Relaxed structures from a DFT study of Co on In's site in ZnInGaO4 (R3m)

They can include metastable forms and reference structures, such as a clean host or a free molecule. Learned potentials proposed many of the starting structures, and made any amorphous part.

A periodic cell (CoGa9In8O36Zn9, net moment 4 μB), relaxed in HSE06 with forces of up to 0.19 eV/Å left:
63
Lattice="-4.966 -8.6013 0 4.966 -8.6013 0 -1.6553 -4.7785 8.5883" pbc="T T T"
Zn -4.964 -8.601 0.011
O 0.014 -15.266 0.546
O 3.298 -9.586 0.542
O -1.65 -12.424 0.556
O 1.662 -12.428 0.586
O -3.288 -9.569 0.553
O 0.004 -9.562 0.558
O -1.673 -6.685 0.556
O 1.657 -6.693 0.557
O -0.02 -3.811 0.555
O 0.006 -17.203 2.402
Ga 0.008 -15.306 2.535
O -1.644 -14.343 2.533
Ga -1.649 -12.426 2.524
Ga 1.659 -12.423 2.535
O -3.31 -11.47 2.53
O 0.003 -11.47 2.524
Ga -3.315 -9.554 2.532
Ga 0.009 -9.562 2.523
Ga 3.333 -9.553 2.535
O -1.65 -8.603 2.539
O 1.675 -8.609 2.538
Ga -1.66 -6.69 2.525
Ga 1.661 -6.693 2.529
O 0.001 -5.735 2.509
Ga -0.004 -3.818 2.527
O 1.653 -14.34 2.563
O 3.315 -11.456 2.57
O -1.532 -18.082 4.504
O -0.007 -15.41 4.495
O -3.313 -15.292 4.486
O -4.964 -12.429 4.491
O -1.654 -12.428 4.479
O 1.661 -12.423 4.488
O 0.011 -9.557 4.479
O -3.393 -9.513 4.484
O -1.655 -6.692 4.493
In -1.64 -14.361 5.54
In 1.638 -14.357 5.533
In 0.001 -11.469 5.548
In -3.32 -11.444 5.535
In 3.327 -11.442 5.54
In -1.68 -8.609 5.525
In 1.689 -8.599 5.543
Co 0.005 -17.201 5.562
In -0.002 -5.734 5.579
O -3.44 -7.723 6.541
O -1.568 -16.294 6.572
O -3.301 -13.37 6.594
O 0 -13.39 6.586
O -1.662 -10.504 6.592
O 1.666 -10.503 6.585
O -4.961 -10.388 6.553
O -0.008 -7.66 6.594
O -1.669 -4.774 6.604
Zn -0.004 -19.089 8.532
Zn -1.638 -16.258 8.549
Zn 1.628 -16.258 8.527
Zn -3.306 -13.38 8.57
Zn 0.006 -13.389 8.568
Zn -1.662 -10.51 8.579
Zn 1.664 -10.513 8.57
Zn -0.002 -7.65 8.572

A periodic cell (CoGa9In8O36Zn9), relaxed in DD-RSH-CAM with forces of up to 0.15 eV/Å left:
63
Lattice="-4.966 -8.6013 0 4.966 -8.6013 0 -1.6553 -4.7785 8.5883" pbc="T T T"
Zn -0.001 -17.202 0.02
Zn -0.009 -5.729 0.001
O 0.023 -15.253 0.548
O 3.289 -9.596 0.55
O -1.643 -12.42 0.568
O 1.667 -12.432 0.612
O -3.287 -9.571 0.565
O 0.002 -9.57 0.568
O -1.681 -6.682 0.571
O 1.662 -6.694 0.573
O -0.019 -3.805 0.571
O -0.001 -17.201 2.364
Ga 0.008 -15.315 2.539
O -1.635 -14.343 2.546
Ga -1.644 -12.421 2.531
O -3.307 -11.458 2.55
O 0.005 -11.471 2.538
Ga 0.003 -9.568 2.532
Ga 3.336 -9.551 2.54
Ga -3.331 -9.545 2.541
O -1.661 -8.609 2.549
O 1.673 -8.615 2.548
Ga -1.664 -6.69 2.536
Ga 1.665 -6.695 2.538
O 0.003 -5.735 2.506
Ga -0.004 -3.814 2.536
O 1.643 -14.347 2.595
Ga 1.658 -12.425 2.551
O 3.315 -11.451 2.594
O -1.482 -18.053 4.51
O -0.005 -15.493 4.507
O -3.306 -15.293 4.492
O -4.961 -12.428 4.497
O -1.658 -12.426 4.483
O 1.661 -12.427 4.495
O -0.001 -9.555 4.483
O -3.48 -9.46 4.503
O -1.65 -6.692 4.497
Co -0.003 -17.198 5.518
In -1.627 -14.375 5.524
In 1.632 -14.376 5.524
In 0 -11.469 5.537
In -3.329 -11.431 5.524
In 3.334 -11.429 5.526
In -1.697 -8.602 5.524
In 1.703 -8.603 5.523
In -0.001 -5.734 5.576
O -1.492 -16.341 6.529
O -4.961 -10.318 6.513
O -3.474 -7.746 6.515
O -3.296 -13.375 6.586
O -0.003 -13.397 6.569
O -1.672 -10.501 6.578
O 1.669 -10.499 6.568
O 0.003 -7.66 6.586
O -1.666 -4.773 6.598
Zn -0.003 -19.073 8.506
Zn -1.617 -16.269 8.532
Zn 1.618 -16.265 8.508
Zn -3.297 -19.111 8.568
Zn -3.31 -13.382 8.575
Zn 0.004 -13.394 8.568
Zn 0.002 -7.646 8.575

A periodic cell (CoGa9In8O36Zn9, charge -1, net moment 3 μB), relaxed in DD-RSH-CAM with forces of up to 0.13 eV/Å left:
63
Lattice="-4.966 -8.6013 0 4.966 -8.6013 0 -1.6553 -4.7785 8.5883" pbc="T T T"
Zn -0.002 -17.202 0.021
O 0.005 -15.279 0.58
O -1.65 -12.422 0.574
O 1.656 -12.425 0.578
O -3.3 -9.564 0.575
O 0.001 -9.563 0.573
O 3.302 -9.568 0.58
O -1.66 -6.69 0.562
O 1.658 -6.692 0.566
O -0.002 -3.819 0.562
O 0.005 -17.205 2.467
O -1.657 -14.335 2.504
O 1.666 -14.336 2.519
Ga -1.652 -12.425 2.537
Ga 1.662 -12.427 2.535
O -3.309 -11.478 2.502
O 0.005 -11.471 2.522
O 3.317 -11.477 2.518
Ga 0.003 -9.559 2.537
O -1.646 -8.597 2.501
O 1.655 -8.599 2.504
Ga -1.653 -6.689 2.525
Ga 1.657 -6.69 2.531
O 0.003 -5.736 2.482
Ga 0.001 -3.825 2.525
Ga 0.006 -15.293 2.562
Ga -3.307 -9.558 2.559
Ga 3.316 -9.561 2.562
O -1.659 -18.161 4.475
O -3.323 -15.284 4.467
O 0.001 -15.286 4.475
O -4.962 -12.442 4.467
O -1.657 -12.428 4.482
O 1.662 -12.428 4.485
O -3.298 -9.564 4.47
O 0.002 -9.553 4.481
O -1.638 -6.684 4.467
Co 0.001 -17.203 5.539
In -1.64 -14.365 5.534
In 1.645 -14.363 5.535
In 0.004 -11.469 5.533
In -3.33 -11.442 5.533
In 3.33 -11.445 5.535
In -1.686 -8.598 5.533
In 1.689 -8.6 5.533
In -0.003 -5.731 5.553
O -1.67 -16.238 6.584
O -3.306 -13.376 6.586
O -0.002 -13.372 6.597
O -4.966 -10.521 6.58
O -1.649 -10.516 6.594
O 1.65 -10.513 6.598
O -3.302 -7.64 6.579
O 0 -7.649 6.586
O -1.66 -4.774 6.601
Zn -0.005 -19.107 8.54
Zn -1.648 -16.251 8.543
Zn 1.646 -16.246 8.539
Zn -3.302 -19.114 8.585
Zn -3.311 -13.383 8.574
Zn 0.004 -13.387 8.584
Zn -1.657 -10.512 8.581
Zn 0.003 -7.644 8.574

A periodic cell (CoGa9In8O36Zn9, charge +4), relaxed in DD-RSH-CAM with forces of up to 0.10 eV/Å left:
63
Lattice="-4.966 -8.6013 0 4.966 -8.6013 0 -1.6553 -4.7785 8.5883" pbc="T T T"
Zn -1.656 -8.578 0.035
O 0.001 -15.253 0.333
Zn 0.047 -11.451 0.339
O 0 -3.817 0.547
O 1.678 -12.473 0.638
O -1.647 -12.417 0.562
O -3.311 -9.574 0.582
O 3.296 -9.588 0.555
O 0.017 -9.514 0.587
O -1.681 -6.655 0.621
O 1.684 -6.677 0.588
Ga -0.033 -15.269 2.178
O -0.006 -17.103 2.438
Ga -1.661 -12.411 2.523
O 0.009 -11.46 2.485
O -3.342 -11.44 2.51
Ga -0.001 -9.523 2.546
Ga 3.352 -9.544 2.538
O -1.693 -8.595 2.524
Ga 1.69 -6.678 2.534
O -0.035 -5.727 2.524
Ga -0.032 -3.8 2.503
O -1.587 -14.34 2.589
Ga 1.653 -12.46 2.607
O 3.302 -11.459 2.567
Ga -3.354 -9.513 2.578
O 1.699 -8.594 2.645
Ga -1.727 -6.697 2.599
O 1.53 -14.408 2.658
O -1.67 -12.332 4.448
O -1.427 -18.153 4.523
O -3.292 -15.233 4.505
O -4.935 -12.457 4.484
O 1.661 -12.471 4.523
O -0.028 -9.555 4.454
O -3.429 -9.524 4.506
O -1.693 -6.7 4.53
O -0.399 -15.722 4.998
In 1.705 -8.611 5.299
Co 0.115 -17.411 5.534
In -1.771 -14.12 5.521
In 3.33 -11.47 5.523
In -3.309 -11.423 5.545
In 0.026 -11.439 5.519
In 1.641 -14.393 5.645
In -1.655 -8.625 5.559
In -0.016 -5.758 5.577
O -1.129 -16.184 6.191
O -0.029 -13.382 6.541
O -4.916 -10.416 6.523
O 1.691 -10.422 6.488
O -3.414 -7.815 6.525
O -3.358 -13.326 6.636
O -1.639 -10.527 6.6
O 0.076 -7.673 6.558
O -1.66 -4.791 6.594
Zn 1.612 -16.28 8.528
Zn -4.93 -10.462 8.474
Zn 1.612 -10.457 8.45
Zn 0.014 -7.66 8.531
Zn 0.013 -13.364 8.552
Zn -1.647 -10.519 8.587
Zn -1.678 -4.822 8.555

A periodic cell (CoGa9In8O36Zn9, charge +4, net moment 4 μB), relaxed in DD-RSH-CAM with forces of up to 0.21 eV/Å left:
63
Lattice="-4.966 -8.6013 0 4.966 -8.6013 0 -1.6553 -4.7785 8.5883" pbc="T T T"
Zn -1.641 -8.584 0.038
Zn 0.026 -11.47 0.183
O 0.014 -15.242 0.288
O 3.34 -9.539 0.538
O -1.714 -12.462 0.646
O 1.713 -12.445 0.591
O -3.321 -9.596 0.605
O 0.034 -9.52 0.567
O -1.626 -6.62 0.621
O 1.691 -6.648 0.63
O 0.032 -3.827 0.622
Ga 0.023 -15.265 2.099
O 0.005 -17.052 2.526
Ga -1.526 -12.488 2.521
Ga 1.678 -12.436 2.541
O 0.046 -11.468 2.456
O -3.296 -11.407 2.527
O 3.293 -11.415 2.541
Ga 0.02 -9.534 2.497
Ga 3.352 -9.521 2.526
Ga -3.328 -9.405 2.519
O -1.662 -8.584 2.491
Ga -1.764 -6.72 2.54
Ga 1.821 -6.749 2.537
O 0.024 -5.748 2.532
Ga -0.082 -3.746 2.512
O 1.548 -14.39 2.608
O 1.707 -8.611 2.582
O -1.479 -14.403 2.701
O -4.886 -12.433 4.394
O -1.699 -12.341 4.399
O -0.037 -9.559 4.408
O -3.389 -9.536 4.442
O -1.614 -6.629 4.433
O -1.502 -18.117 4.492
O -3.296 -15.233 4.459
O 1.681 -12.467 4.461
In 1.636 -8.637 5.361
Co 0.121 -17.457 5.497
In -1.754 -14.144 5.499
In 0.022 -11.446 5.466
In 3.331 -11.444 5.467
In -1.637 -8.585 5.49
In 1.771 -14.284 5.638
In -3.293 -11.447 5.571
In 0.027 -5.729 5.572
O -0.869 -15.96 5.972
O -3.323 -7.663 6.446
O 0.005 -13.382 6.475
O -4.917 -10.452 6.507
O 1.645 -10.51 6.468
O 0.007 -7.654 6.533
O -3.322 -13.328 6.624
O -1.639 -10.502 6.553
O -1.575 -4.727 6.557
O -1.909 -16.48 6.785
Zn 1.613 -10.461 8.398
Zn 1.647 -16.228 8.512
Zn 0.023 -13.373 8.529
Zn -1.622 -10.501 8.51
Zn -4.889 -10.445 8.466
Zn 0.015 -7.655 8.48
Zn -1.633 -4.814 8.503

A periodic cell (CoGa9In8O36Zn9, charge +4, net moment 4 μB), relaxed in DD-RSH-CAM with forces of up to 0.20 eV/Å left:
63
Lattice="-4.966 -8.6013 0 4.966 -8.6013 0 -1.6553 -4.7785 8.5883" pbc="T T T"
O 3.282 -9.571 0.087
Zn 1.673 -14.324 0.233
Zn 0.008 -11.464 0.202
O -3.268 -9.568 0.166
O -0.017 -15.285 0.582
O -1.662 -12.459 0.554
O 1.69 -12.406 0.642
O 0.007 -9.511 0.584
O -1.629 -6.698 0.6
O 1.65 -6.712 0.577
O -0.026 -3.848 0.588
O -0.001 -17.317 2.342
O -0.006 -11.462 2.448
O -3.316 -11.386 2.448
Ga -0.003 -15.32 2.523
O 1.653 -14.341 2.521
Ga -1.655 -12.428 2.483
O 3.337 -11.326 2.54
Ga -0.018 -9.566 2.509
O -1.776 -8.666 2.468
O 1.764 -8.67 2.543
Ga 1.672 -6.718 2.52
Ga -0.002 -3.795 2.53
O -1.652 -14.356 2.577
Ga 1.67 -12.383 2.553
Ga -1.653 -6.713 2.555
O 0.023 -5.732 2.611
Ga -3.349 -9.568 2.817
Ga 3.369 -9.519 2.921
O -1.637 -12.4 4.399
O -0.071 -9.571 4.435
O 0.009 -15.464 4.455
O -3.275 -15.379 4.523
O 1.666 -12.397 4.454
O -4.963 -12.33 4.507
O -1.675 -6.751 4.492
O -3.469 -9.568 4.656
O -1.495 -17.989 4.775
In -1.626 -14.32 5.358
In 1.643 -14.347 5.455
In -3.225 -11.543 5.468
In -0.009 -11.484 5.516
In 3.281 -11.493 5.544
In 1.521 -8.655 5.478
In 0 -5.747 5.486
Co 0.107 -17.11 5.6
In -1.683 -8.615 5.594
O -3.288 -13.388 6.513
O -0.019 -13.415 6.486
O -3.439 -7.709 6.545
O -1.656 -4.782 6.528
O -1.682 -10.538 6.58
O 1.653 -10.497 6.554
O -0.011 -7.668 6.583
O -1.351 -16.142 6.731
O -5.057 -10.285 6.769
Zn -1.655 -21.868 8.489
Zn -3.198 -13.306 8.489
Zn -0.106 -13.319 8.461
Zn -3.323 -7.775 8.534
Zn -1.651 -10.528 8.587
Zn 1.635 -10.532 8.568
Zn -0.013 -7.775 8.561

A periodic cell (CoGa9In8O36Zn9, net moment 2 μB), relaxed in DD-RSH-CAM:
63
Lattice="-4.966 -8.6013 0 4.966 -8.6013 0 -1.6553 -4.7785 8.5883" pbc="T T T"
Zn -0.005 -17.197 0.015
O 0 -15.263 0.566
O -1.647 -12.404 0.558
O 1.668 -12.43 0.595
O -3.298 -9.559 0.565
O 0.009 -9.57 0.574
O 3.297 -9.587 0.551
O -1.653 -6.707 0.578
O 1.656 -6.699 0.568
O -0.021 -3.811 0.567
O -0.001 -17.185 2.416
Ga 0.003 -15.275 2.534
O -1.665 -14.319 2.51
O 1.673 -14.331 2.534
Ga -1.656 -12.409 2.528
Ga 1.668 -12.418 2.543
O 0.006 -11.473 2.526
O -3.316 -11.449 2.53
Ga 0.008 -9.569 2.533
Ga -3.335 -9.541 2.538
Ga 3.342 -9.546 2.536
O 1.681 -8.617 2.55
Ga -1.654 -6.698 2.534
Ga 1.662 -6.694 2.533
O 0.004 -5.737 2.509
Ga -0.003 -3.816 2.537
O 3.321 -11.442 2.57
O -1.663 -8.62 2.556
O -1.494 -18.073 4.531
O -3.303 -15.304 4.489
O -0.003 -15.309 4.453
O -4.962 -12.445 4.486
O -1.668 -12.403 4.479
O 1.671 -12.408 4.489
O 0.006 -9.555 4.482
O -3.461 -9.485 4.517
O -1.658 -6.703 4.494
Co -0.002 -17.208 5.53
In -1.627 -14.354 5.501
In 1.628 -14.354 5.503
In 0.001 -11.466 5.533
In -1.691 -8.609 5.515
In 1.695 -8.604 5.526
In -3.337 -11.456 5.553
In 3.342 -11.457 5.558
In -0.002 -5.74 5.562
O -1.501 -16.326 6.528
O -3.475 -7.736 6.513
O -3.287 -13.406 6.586
O -0.003 -13.378 6.577
O -4.961 -10.506 6.59
O -1.668 -10.497 6.578
O 1.666 -10.495 6.575
O -0.004 -7.66 6.584
O -1.677 -4.802 6.596
Zn -1.619 -16.266 8.546
Zn 1.623 -16.261 8.524
Zn -3.309 -19.102 8.578
Zn -3.305 -13.393 8.571
Zn 0.006 -13.39 8.566
Zn -4.96 -10.509 8.556
Zn -1.662 -10.512 8.587
Zn -0.006 -7.639 8.575

A periodic cell (CoGa9In8O36Zn9, net moment 4 μB), relaxed in DD-RSH-CAM with forces of up to 0.17 eV/Å left:
63
Lattice="-4.966 -8.6013 0 4.966 -8.6013 0 -1.6553 -4.7785 8.5883" pbc="T T T"
Zn -4.964 -8.602 0.017
O 0.014 -15.266 0.556
O -1.65 -12.424 0.567
O 1.662 -12.428 0.595
O -3.289 -9.568 0.566
O 0.005 -9.562 0.57
O 3.298 -9.586 0.553
O -1.671 -6.685 0.568
O 1.658 -6.693 0.568
O -0.019 -3.812 0.566
O 0.005 -17.203 2.408
Ga 0.008 -15.305 2.538
O -1.644 -14.343 2.532
Ga -1.649 -12.425 2.528
Ga 1.659 -12.423 2.538
O -3.31 -11.469 2.53
O 0.003 -11.47 2.524
Ga -3.316 -9.553 2.537
Ga 0.008 -9.563 2.528
Ga 3.333 -9.554 2.539
O -1.651 -8.603 2.539
O 1.674 -8.609 2.537
Ga -1.659 -6.69 2.53
Ga 1.662 -6.693 2.533
O 0.002 -5.735 2.51
Ga -0.003 -3.819 2.532
O 1.653 -14.34 2.561
O 3.316 -11.457 2.569
O -1.531 -18.081 4.505
O -0.007 -15.41 4.494
O -3.31 -15.293 4.486
O -4.965 -12.428 4.492
O -1.654 -12.427 4.479
O 1.662 -12.424 4.487
O 0.009 -9.557 4.48
O -3.396 -9.512 4.485
O -1.657 -6.693 4.493
In -1.641 -14.359 5.532
In 1.638 -14.357 5.525
In 0.002 -11.47 5.538
In -3.32 -11.446 5.528
In 3.328 -11.443 5.533
In -1.679 -8.607 5.518
In 1.687 -8.598 5.536
Co 0.002 -17.2 5.55
In -0.001 -5.735 5.568
O -4.961 -10.386 6.541
O -3.445 -7.725 6.528
O -1.565 -16.295 6.559
O -3.303 -13.372 6.586
O 0 -13.391 6.575
O -1.662 -10.504 6.579
O 1.667 -10.503 6.573
O -0.008 -7.657 6.586
O -1.666 -4.776 6.594
Zn -0.003 -19.09 8.536
Zn 1.629 -16.259 8.531
Zn -3.302 -19.113 8.573
Zn -1.638 -16.258 8.553
Zn -3.307 -13.38 8.575
Zn 0.006 -13.389 8.572
Zn -1.662 -10.51 8.583
Zn -0.001 -7.649 8.577

A periodic cell (CoGa9In8O36Zn9, charge +3, net moment 3 μB), relaxed in DD-RSH-CAM with forces of up to 0.13 eV/Å left:
63
Lattice="-4.966 -8.6013 0 4.966 -8.6013 0 -1.6553 -4.7785 8.5883" pbc="T T T"
Zn 0.003 -5.732 0.007
Zn -1.686 -8.559 0.056
O -0.011 -15.254 0.333
Zn 0.027 -11.462 0.37
O -1.65 -12.439 0.55
O 1.678 -12.452 0.607
O -3.333 -9.559 0.56
O 3.304 -9.56 0.573
O 0.019 -9.524 0.554
O 1.702 -6.688 0.574
O -1.672 -6.643 0.617
O -0.005 -3.818 0.559
Ga -0.019 -15.276 2.158
O 0.001 -17.093 2.522
Ga -1.672 -12.415 2.503
O -3.31 -11.457 2.504
O 0.012 -11.465 2.469
Ga -3.325 -9.539 2.498
Ga -0.019 -9.521 2.514
Ga 3.345 -9.544 2.546
O -1.672 -8.591 2.488
Ga 1.689 -6.675 2.523
Ga 0.008 -3.822 2.52
O -1.566 -14.356 2.632
O 1.544 -14.399 2.626
Ga 1.67 -12.457 2.584
O 3.31 -11.464 2.569
O 1.672 -8.59 2.642
Ga -1.672 -6.687 2.563
O 0.026 -5.748 2.557
O -1.645 -12.313 4.429
O -0.073 -9.585 4.424
O -1.521 -18.131 4.527
O 1.628 -12.472 4.503
O -4.944 -12.419 4.494
O -3.335 -9.533 4.459
O -1.685 -6.681 4.506
O -3.242 -15.253 4.55
O -0.567 -15.8 5.184
In 1.595 -8.651 5.276
In -1.822 -14.036 5.529
In 3.305 -11.475 5.464
In -3.304 -11.439 5.497
In 0.012 -11.443 5.533
In -0.013 -5.736 5.538
Co 0.21 -17.559 5.579
In -1.648 -8.603 5.554
In 1.731 -14.326 5.652
O -1.16 -16.152 6.297
O -0.032 -13.439 6.508
O 1.672 -10.449 6.473
O -3.391 -7.725 6.507
O 0.058 -7.667 6.535
O -3.383 -13.292 6.642
O -1.658 -10.525 6.585
O -4.931 -10.449 6.568
O -1.637 -4.751 6.584
Zn 1.608 -10.466 8.427
Zn -4.911 -10.484 8.547
Zn -0.008 -7.644 8.544
Zn -1.655 -4.817 8.541
Zn 0.018 -13.37 8.561
Zn -3.312 -7.659 8.574

A periodic cell (CoGa9In8O36Zn9, charge +4, net moment 4 μB), relaxed in HSE06 with forces of up to 0.10 eV/Å left:
63
Lattice="-4.966 -8.6013 0 4.966 -8.6013 0 -1.6553 -4.7785 8.5883" pbc="T T T"
Zn -1.638 -8.585 0.029
Zn 0.035 -11.466 0.171
O 0.014 -15.243 0.281
O 3.337 -9.541 0.529
O -1.699 -12.464 0.619
O 1.718 -12.446 0.58
O -3.322 -9.585 0.586
O 0.036 -9.515 0.552
O 1.701 -6.657 0.609
O -1.642 -6.629 0.601
O 0.018 -3.821 0.586
Ga 0.017 -15.266 2.106
O 0.006 -17.057 2.54
Ga -1.552 -12.468 2.508
Ga 1.677 -12.439 2.538
O 0.044 -11.465 2.453
O -3.301 -11.405 2.49
O 3.297 -11.421 2.544
Ga 0.017 -9.534 2.494
Ga 3.35 -9.522 2.523
Ga -3.327 -9.424 2.52
O -1.661 -8.585 2.487
Ga -1.748 -6.713 2.537
Ga 1.795 -6.732 2.533
O 0.017 -5.747 2.492
Ga -0.065 -3.759 2.496
O 1.548 -14.393 2.629
O 1.701 -8.607 2.585
O -1.491 -14.391 2.709
O -4.875 -12.441 4.397
O -1.696 -12.322 4.4
O -0.044 -9.559 4.414
O -1.606 -6.634 4.442
O -1.513 -18.123 4.493
O -3.299 -15.234 4.465
O 1.671 -12.471 4.465
O -3.368 -9.534 4.456
In 1.634 -8.636 5.365
Co 0.126 -17.465 5.492
In -1.753 -14.136 5.483
In 3.327 -11.452 5.468
In 0.024 -11.444 5.482
In -1.63 -8.587 5.515
In 1.763 -14.292 5.636
In -3.292 -11.445 5.575
In 0.028 -5.731 5.582
O -0.847 -15.959 5.985
O -0.003 -13.386 6.488
O -4.925 -10.459 6.514
O 1.65 -10.507 6.479
O -3.313 -7.66 6.465
O -3.317 -13.329 6.634
O -1.636 -10.508 6.586
O 0.02 -7.655 6.562
O -1.576 -4.726 6.565
O -1.907 -16.463 6.793
Zn 1.614 -10.461 8.397
Zn 1.644 -16.226 8.498
Zn 0.024 -13.372 8.525
Zn -1.625 -10.509 8.54
Zn -4.894 -10.441 8.462
Zn 0.017 -7.654 8.503
Zn -1.641 -4.813 8.502

A periodic cell (CoGa9In8O36Zn9, charge +3, net moment 3 μB), relaxed in HSE06 with forces of up to 0.20 eV/Å left:
63
Lattice="-4.966 -8.6013 0 4.966 -8.6013 0 -1.6553 -4.7785 8.5883" pbc="T T T"
Zn -1.712 -8.564 0.026
Zn 3.309 -11.473 0.217
O 0 -15.262 0.326
Zn 0.021 -11.463 0.289
O -1.657 -12.431 0.541
O -0.013 -9.532 0.518
O 1.65 -12.478 0.594
O -3.359 -9.562 0.553
O 3.29 -9.512 0.587
O 1.671 -6.674 0.561
O -1.71 -6.64 0.593
O 0.032 -3.837 0.588
Ga -0.022 -15.291 2.17
Ga -1.667 -12.425 2.521
O -0.004 -11.463 2.455
O 3.297 -11.472 2.492
Ga -3.346 -9.537 2.493
Ga -0.034 -9.531 2.498
Ga 3.293 -9.528 2.529
O -1.696 -8.6 2.505
Ga 1.669 -6.679 2.516
Ga 0.014 -3.836 2.55
O -0.016 -17.109 2.574
O -1.581 -14.368 2.602
Ga 1.637 -12.462 2.578
O -3.304 -11.443 2.56
O 1.625 -8.582 2.588
Ga -1.7 -6.69 2.554
O -0.004 -5.764 2.575
O 1.524 -14.402 2.683
O -0.066 -9.593 4.429
O -1.661 -18.168 4.473
O -3.239 -15.267 4.533
O -4.974 -12.424 4.488
O -1.645 -12.39 4.46
O 1.627 -12.426 4.489
O -3.393 -9.507 4.523
O -1.716 -6.713 4.514
O -0.071 -15.771 5.128
Co 0.014 -17.573 5.347
In 1.603 -8.633 5.335
In -3.304 -11.471 5.51
In 3.29 -11.477 5.516
In -1.626 -8.627 5.528
In -0.018 -5.737 5.527
In 1.686 -14.285 5.574
In -1.761 -14.168 5.574
In -0.008 -11.448 5.553
O -0.957 -16.125 6.244
O -0.017 -13.395 6.544
O -4.939 -10.42 6.468
O 1.656 -10.445 6.515
O 0.06 -7.662 6.549
O -3.366 -13.336 6.633
O -1.672 -10.509 6.593
O -1.651 -4.76 6.57
O -3.042 -7.522 6.831
Zn -0.009 -13.356 8.547
Zn -4.93 -10.472 8.453
Zn 1.592 -10.469 8.458
Zn -0.003 -7.644 8.537
Zn -1.674 -4.822 8.509
Zn -1.673 -10.514 8.583

A periodic cell (CoGa9In8O36Zn9, charge +3, net moment 1 μB), relaxed in HSE06 with forces of up to 0.14 eV/Å left:
63
Lattice="-4.966 -8.6013 0 4.966 -8.6013 0 -1.6553 -4.7785 8.5883" pbc="T T T"
Zn -1.684 -8.56 0.035
Zn -0.006 -5.741 0.01
O 0.002 -15.24 0.298
Zn 0.032 -11.441 0.324
O -1.65 -12.416 0.543
O -3.331 -9.558 0.535
O 3.293 -9.588 0.537
O 1.66 -12.457 0.622
O 0.014 -9.507 0.566
O 1.698 -6.688 0.573
O -1.69 -6.648 0.616
O 0.001 -3.825 0.564
Ga -0.026 -15.261 2.142
O -0.011 -17.091 2.444
Ga -1.671 -12.399 2.513
O 0.007 -11.452 2.48
O -3.32 -11.43 2.549
Ga 3.363 -9.552 2.515
Ga -3.355 -9.524 2.471
Ga -0.008 -9.521 2.54
O -1.693 -8.61 2.54
Ga 1.691 -6.677 2.532
Ga 0.002 -3.826 2.535
O -1.575 -14.339 2.61
Ga 1.654 -12.456 2.599
O 3.305 -11.462 2.575
Ga -1.69 -6.697 2.577
O 0.01 -5.758 2.572
O 1.531 -14.406 2.668
O 1.706 -8.605 2.67
O -1.654 -12.327 4.448
O -1.382 -18.153 4.538
O -3.247 -15.246 4.541
O 1.628 -12.471 4.514
O -4.943 -12.424 4.512
O -0.035 -9.562 4.459
O -3.48 -9.46 4.498
O -1.708 -6.708 4.531
O -0.398 -15.767 5.022
In 1.689 -8.619 5.326
Co 0.138 -17.443 5.539
In -1.782 -14.097 5.54
In 3.313 -11.496 5.505
In -3.317 -11.433 5.51
In 0.018 -11.442 5.54
In 1.646 -14.394 5.627
In -1.632 -8.614 5.582
In -0.023 -5.743 5.554
O -1.087 -16.221 6.225
O -0.035 -13.419 6.543
O 1.697 -10.431 6.484
O -4.937 -10.337 6.54
O -3.431 -7.861 6.532
O -3.37 -13.306 6.644
O -1.67 -10.531 6.594
O 0.077 -7.669 6.557
O -1.684 -4.793 6.579
Zn 1.602 -10.45 8.437
Zn -4.904 -10.457 8.508
Zn -0.01 -7.641 8.536
Zn -1.671 -4.823 8.523
Zn 0.018 -13.37 8.551
Zn -3.332 -7.694 8.578

A periodic cell (CoGa9In8O36Zn9, charge +1, net moment 3 μB), relaxed in HSE06 with forces of up to 0.12 eV/Å left:
63
Lattice="-4.966 -8.6013 0 4.966 -8.6013 0 -1.6553 -4.7785 8.5883" pbc="T T T"
Zn 0.049 -11.498 0.006
Zn -0.006 -5.738 0.003
O 0.01 -15.264 0.539
O -1.647 -12.418 0.548
O -3.3 -9.566 0.534
O 3.291 -9.591 0.528
O 1.683 -12.447 0.606
O 0.006 -9.572 0.556
O -1.662 -6.703 0.574
O 1.662 -6.703 0.562
O -0.012 -3.816 0.571
O -0.005 -17.197 2.394
Ga 0.006 -15.302 2.516
O -1.644 -14.334 2.548
Ga -1.651 -12.414 2.522
O 0.009 -11.477 2.5
Ga 0 -9.573 2.527
Ga 3.338 -9.55 2.505
Ga -3.344 -9.54 2.494
Ga -1.659 -6.704 2.542
Ga 1.667 -6.7 2.53
O 0.008 -5.742 2.538
Ga 0.003 -3.817 2.545
O 1.654 -14.351 2.576
Ga 1.668 -12.43 2.553
O -3.31 -11.438 2.562
O 3.322 -11.442 2.588
O -1.678 -8.629 2.571
O 1.677 -8.625 2.566
O -1.479 -18.054 4.531
O 0 -15.433 4.495
O -3.286 -15.312 4.509
O -4.955 -12.428 4.511
O -1.657 -12.408 4.479
O 1.66 -12.419 4.493
O -0.004 -9.567 4.482
O -3.513 -9.441 4.54
O -1.657 -6.712 4.513
In -1.626 -14.352 5.489
In 1.638 -14.36 5.512
In 0 -11.472 5.549
In 3.33 -11.464 5.547
In -1.677 -8.613 5.536
In 1.682 -8.618 5.511
Co 0.005 -17.224 5.553
In -3.32 -11.465 5.554
In 0.004 -5.746 5.575
O -1.425 -16.393 6.538
O -3.486 -7.763 6.545
O -3.28 -13.401 6.59
O -0.006 -13.407 6.568
O -1.679 -10.503 6.589
O 1.675 -10.501 6.572
O -4.957 -10.396 6.565
O 0.009 -7.674 6.592
O -1.672 -4.793 6.596
Zn 1.63 -16.27 8.547
Zn -3.304 -13.392 8.565
Zn -0.003 -13.393 8.552
Zn 3.302 -13.376 8.577
Zn -4.957 -10.502 8.554
Zn 1.659 -10.507 8.561
Zn -0.001 -7.65 8.568
